Calculated properties

orthorhombic Sb₂S₃ (at the lattice parameters of Sb₂Se₃) was studied in r2SCAN+D3(BJ), where its theoretical band gap equals 1.43 eV. In experiments on unstrained Sb2S3 (orthorhombic, Pnma), the band gap is 1.72 eV (298 K, direct).
ordered MgS₀.₅Se₀.₂₅Te₀.₂₅ (P3m1, no. 156) was studied in HSE06 hybrid DFT, where its theoretical band gap equals 2.31 eV.
Within DFT (PBE), spinel ZnCr2S4 (Fd-3m) (remark: doubtful: the gap is so narrow that the bands may be crossed or inverted) is found to have a theoretical band gap of 0.13 eV.
Within DFT-LDA, Hf2 Nb1 O8 Zr1 (Pmm2, no. 25) (biaxial ε∥ = +1.2%, (010) plane) is found to have a theoretical band gap of 0.00 eV.
Within PBE0, MgGeN2 (P3m1) (+3% biaxial strain in the (0001) plane) is found to have a theoretical band gap of 1.75 eV. When MgGeN2 (Pna21) is measured, the band gap is 4.28 eV (film, optical transmittance).
Within DFT (PBE), ordered Cd₀.₇₅Zn₀.₂₅Te₀.₅Se₀.₅ (Pm, no. 6) is found to have a theoretical band gap of 0.47 eV.
rock-salt RbBr (Fm-3m) was studied in GW (G0W0@PBE), where its theoretical band gap equals 6.75 eV. When it is measured, the band gap is 7.2 eV (rock salt, mostly low-temperature values).
Fe1 Ni3 (R3̄m, no. 166) (biaxial ε∥ = +1%, (0001) plane) was studied in DFT (PBE), where its theoretical band gap equals 0.00 eV.
Within PBE0@PBE, ordered W₀.₅Mo₀.₅SSe (Cm, no. 8) ([010], [001] shear strain component = +2.4%) is found to have a theoretical band gap of 1.85 eV. Experiment gives W0.5Mo0.5SSe (alloy, P63/mmc) an optical gap of 1.74 eV (nanostructure, UV-Vis absorbance).
ordered Hf₀.₅Zr₀.₅GeSe₄ (C222, no. 21) (pressurized to 4 GPa) was studied in LAK, where its theoretical band gap equals 0.00 eV.
Within HSE06@PBE, SrZrO3 (Pnma) is found to have a theoretical band gap of 5.72 eV.
Within DFT (PBEsol), a sheet of ordered WSe₀.₅Te₁.₅ (in-plane strain: -0.75%, biaxial) is found to have a theoretical band gap of 0.00 eV.
Within PBE+D3(BJ), Bi2 Se1 Te2 (C2/m, no. 12) (remark: doubtful: the gap is so narrow that the bands may be crossed or inverted) is found to have a theoretical band gap of 0.13 eV. In the lab, Bi2 Se1 Te2 (R-3m) shows a band gap of 0.3 eV.
Within TPSS, HfZrGe2O8 (I-4) is found to have a theoretical band gap of 4.06 eV.
ordered W₀.₄Mo₀.₆ (C2/m, no. 12) (+1% uniaxial strain parallel to [001]) was studied in optB86b-vdW, where its theoretical band gap equals 0.00 eV.
O5 Ta2 (Cmmm, no. 65) (-1.5% uniaxial strain parallel to [001]) was studied in HSE06@PBE, where its theoretical band gap equals 4.02 eV. In experiments on unstrained O5 Ta2 (phase not stated), the band gap is 4.0 eV.
A sheet of Mo1 S2 was studied in HSE06 hybrid DFT, where its theoretical band gap equals 2.39 eV.
Within HSE06@PBE, ordered W₀.₂₅Mo₀.₇₅S₂ (Pmm2, no. 25) is found to have a theoretical band gap of 1.27 eV.
A sheet of WMoO6 (+2% uniaxial strain in its plane, at right angles to a shortest lattice vector) was studied in HSE06@PBE, where its theoretical band gap equals 3.28 eV.
AlPO4 (P63mc) was studied in DFT (PBEsol), where its theoretical band gap equals 5.45 eV. Experiment gives AlPO4 (phase not stated) an optical gap of 8.1 eV.
Within HSEsol, hexagonal WSi₂ (+2.4% (0001) biaxial strain, out-of-plane dimension fixed) is found to have a theoretical band gap of 0.43 eV. Measurements on WSi2 (hexagonal, P6222) find a band gap of 0.4 eV (film, resistivity vs temperature).
Ba2 O6 Sn1 Zr1 (P4/mmm, no. 123) (-2% uniaxial strain parallel to [001]) was studied in HSE06@PBE, where its theoretical band gap equals 4.24 eV. Experiment gives unstrained BaZr0.5Sn0.5O3 (alloy, Pm-3m) a band gap of 4.2 eV (UV-vis diffuse reflectance at room temperature).
Within PBEsol0, Ga1 Nb1 O4 (I4̄m2, no. 119) is found to have a theoretical band gap of 3.88 eV.
Within DFT-LDA, C2 V1 Zr1 (R3̄m, no. 166) (-1.2% uniaxial strain parallel to [112̄0]) is found to have a theoretical band gap of 0.00 eV.
CaSrTi2O6 (Pmm2) was studied in r2SCANh, where its theoretical band gap equals 3.30 eV.
Within RPBE, BaNiS2 (P4/nmm) (+2% uniaxial strain along [110]) is found to have a theoretical band gap of 0.00 eV.
Within PBE+D3(BJ), Cu1 Mg1 O6 Zn4 (P3m1, no. 156) (pressurized to 8 GPa) is found to have a theoretical band gap of 0.00 eV.
Within HSE06 hybrid DFT, WSe3 (P-421m) (+1.6% biaxial strain in the (001) plane, other dimensions held) is found to have a theoretical band gap of 0.80 eV.
Within SCAN, Ag3 Li4 Na1 S4 (P4̄3m, no. 215) (biaxial ε∥ = +2%, (001) plane) is found to have a theoretical band gap of 1.36 eV.
Al1 W1 (Cmcm, no. 63) was studied in LAK, where its theoretical band gap equals 0.00 eV.
Ni3 Ru1 Si8 (Cmmm, no. 65) was studied in DFT (PBEsol), where its theoretical band gap equals 0.00 eV.
As3 Ga1 In2 (I4̄m2, no. 119) was studied in PBE+SOC, where its theoretical band gap equals 0.00 eV.